Simulation summary

## orthorhombic Nb<sub>2</sub>AsS<sub>10</sub> (space group #18)
r²SCAN results
r2SCAN band gap without spin-orbit coupling: 1.14 eV

## orthorhombic ReSnO<sub>4</sub>Cl (space group #31)
r²SCAN results
r2SCAN band gap without spin-orbit coupling: 2.95 eV

## NaSr2LaSe4 (space group P2/m)
r²SCAN results
r2SCAN band gap without spin-orbit coupling: 1.87 eV

## hexagonal ordered Ba<sub>0.5</sub>Ca<sub>0.5</sub>As (space group #189)
r²SCAN results
r2SCAN band gap without spin-orbit coupling: 0.24 eV

## CsAsS2 (space group C2/c)
r²SCAN results
r2SCAN band gap without spin-orbit coupling: 2.13 eV

## monoclinic SnCuAsSe<sub>3</sub> (space group #11)
r²SCAN results
r2SCAN band gap without spin-orbit coupling: 0.48 eV

## C2H9GaN2 (space group Cc)
r²SCAN results
r2SCAN band gap without spin-orbit coupling: 4.32 eV

## Fr2KAs (space group P63/mmc)
r²SCAN results
r2SCAN band gap without spin-orbit coupling: 0.12 eV

## BaTi2O5 (space group C2)
r²SCAN results
r2SCAN band gap without spin-orbit coupling: 2.57 eV
observed: band gap 3.4 eV (single crystal, optical absorption edge)

## triclinic PtC<sub>10</sub>N<sub>2</sub>H<sub>8</sub>Cl<sub>4</sub> (space group #2)
r²SCAN results
r2SCAN band gap without spin-orbit coupling: 2.63 eV

## Sr2ZnAs2 (space group Ibam)
r²SCAN results
r2SCAN band gap without spin-orbit coupling: 0.84 eV

## monoclinic MoCa<sub>2</sub>SrO<sub>6</sub> (space group #14)
r²SCAN results
r2SCAN band gap without spin-orbit coupling: 2.69 eV

## monoclinic KMg<sub>6</sub>P<sub>7</sub>O<sub>24</sub> (space group #11)
r²SCAN results
r2SCAN band gap without spin-orbit coupling: 6.18 eV

## trigonal Cr<sub>2</sub>GaKO<sub>8</sub> (space group #147)
r²SCAN results
r2SCAN band gap without spin-orbit coupling: 2.77 eV

## tetragonal Nb<sub>3</sub>Ba<sub>2</sub>FrO<sub>10</sub> (space group #123)
r²SCAN results
r2SCAN band gap without spin-orbit coupling: 1.87 eV

## monoclinic Y<sub>4</sub>O<sub>13</sub>NH<sub>9</sub> (space group #4)
r²SCAN results
r2SCAN band gap without spin-orbit coupling: 3.95 eV

## monoclinic C<sub>13</sub>H<sub>18</sub>O<sub>2</sub>S<sub>5</sub> (space group #15)
r²SCAN results
r2SCAN band gap without spin-orbit coupling: 2.39 eV

## rhombohedral K<sub>3</sub>B<sub>12</sub>H<sub>12</sub>I (space group #166)
r²SCAN results
r2SCAN band gap without spin-orbit coupling: 5.30 eV

## trigonal PdCs<sub>2</sub>C<sub>2</sub> (space group #164)
r²SCAN results
r2SCAN band gap without spin-orbit coupling: 1.89 eV

## thortveitite-type V<sub>2</sub>Cd<sub>2</sub>O<sub>7</sub>
r²SCAN results
r2SCAN band gap without spin-orbit coupling: 2.85 eV

## CsLiPbCl4 (space group P21/m)
r²SCAN results
r2SCAN band gap without spin-orbit coupling: 4.37 eV

## rhombohedral BaLiB<sub>9</sub>O<sub>15</sub> (space group #161)
r²SCAN results
r2SCAN band gap without spin-orbit coupling: 6.24 eV

## anticotunnite Li<sub>2</sub>S
r²SCAN results
r2SCAN band gap without spin-orbit coupling: 4.54 eV

## Na4ScSbO6 (space group No. 5)
r²SCAN results
r2SCAN band gap without spin-orbit coupling: 3.78 eV